DFT results

With HSE06, we obtain for Rb₃NbSe₃Te (Cc) an atomic volume of 38.9 Å^3/atom.

Calculations on Nb₄MgC₂As (P6̄m2) with PET-OMAD-S (machine-learned potential) yield an atomic volume of 14.9 Å^3/atom.

Calculations on 2H-ScCuO₂ (+1.5% uniaxial strain along [0001], other dimensions held) with HLE17 (remark: doubtful) yield a hole effective mass mh* harmonically averaged over directions of 6.931 m_e.

With vdW-DF-cx, we obtain for BaSrRhH₅ (Imm2) (remark: doubtful) a hole effective mass mh* harmonically averaged over directions of 1.681 m_e.

Calculations on CaAu₂SiSe₄ (I222) with optB88-vdW yield a calculated energy gap of 1.09 eV.

Calculations on BaSrPCl (R3m) with optB88-vdW yield a minimum optical phonon frequency ω_min at the Γ point (imaginary modes negative) of 89.65 cm^-1.

Calculations on Ir₂CdGa (Fm3̄m) with HSE06 yield a density of states within about 0.2 eV of the Fermi energy of 0.204 states/eV per atom and a Fermi velocity averaged over the Fermi surface of 11.71 10⁵ m/s.

Calculations on Ti2NbSb (Ama2) with PET-OMat-S (machine-learned potential) yield an atomic volume of 18.1 Å^3/atom.

With r2SCAN, we obtain for InBi (P63/mmc) a density of 8.673 g/cm^3, an average nearest-neighbor distance of 3.143 Å, a unit-cell edge length a of 4.380 Å, a unit-cell parameter c of 7.461 Å and an average distance from the In site to its 8 nearest neighbors of 3.290 Å.

Calculations on Hf₂Pb₂C (R3̄m) with PET-MAD-S 1.6 (machine-learned potential) yield a minimum optical phonon frequency ω_min at the Γ point (imaginary modes negative) of 17.18 cm^-1.

With r2SCAN, we obtain for ScZrP₂ (R3̄m) a bulk modulus B of 121 GPa.

With PBEsol+DMFT, we obtain for Hf₃Zr₃PtNi (R3) a largest long-lived d-shell local moment in the paramagnetic state of 0.054 μB, a maximum short-time (τ = 0) d-shell moment of 1.075 μB and a m*/m_band of 1.030.

With r2SCAN, we obtain for ordered PbS₀.₅Te₀.₅ (R3m) (R3m order with 38% unlike pairs) an atomic volume of 30.5 Å^3/atom.

Calculations on Sr₂TiBiSe₆ (R3̄) with MACE-MPA-0 (machine-learned potential) yield a minimum optical phonon frequency ω_min at the Γ point (imaginary modes negative) of -72.82 cm^-1.

Calculations on Mn₃FePt₄ (P2/m) with PBEsol yield a magnetic moment of 1.92 μ_B/atom.

With HSE06+BSE, we obtain for CHCl3 (P63) (at 3 GPa) a lowest direct exciton binding energy of 2.337 eV, an energy of the first bright exciton of 4.858 eV and a n at 589 nm including e–h interaction of 1.827.

With rVV10, we obtain for β-SnSe (-1.5% biaxial strain in the (001) plane) an atomic volume of 27.7 Å^3/atom. As measured, unstrained SnSe (Fm-3m) has a volume of 27.27 Å³/atom (diffraction).

With PBEsol, we obtain for TaW2Al (Fm-3m) a calculated energy gap of 0.00 eV.

With PET-MAD-S 1.6+D3(BJ) (machine-learned potential), we obtain for Hg₅ZnS₄Te₂ (P3m1) (remark: without LO-TO splitting) a top zone-centre optical mode of 306 cm^-1.

Calculations on TaTiCo₂ (P4/mmm) (-3% uniaxial strain along [001]) with r2SCAN yield an average lateral strain of 1.113 %.

Calculations on La2NiO4 (Cmce) (at 2.5 GPa) with PBEsol yield a density of states within about 0.4 eV of the Fermi energy of 0.263 states/eV per atom, a spin polarization P close to the Fermi level of -40.92 % and a max. atomic spin moment ms of 0.417 μB. In the lab, La2NiO4 (Cmce) at ambient pressure shows an ordered moment of 1.7 μB (for Ni, roughly, by neutron diffraction).

Calculations on Sc2InS (R-3m) with PBEsol yield an enthalpy of formation of -1.26 eV per atom.

With SevenNet-l3i5+D3(BJ) (machine-learned potential), we obtain for As₂SO₂ (P1) (P1 order with 67% unlike pairs) an energy per atom referenced to the C2 atomic arrangement of -5.776 meV/atom.

Calculations on Ta₆W₅Nb (Immm) with HSE06 yield an atomic volume of 16.9 Å^3/atom.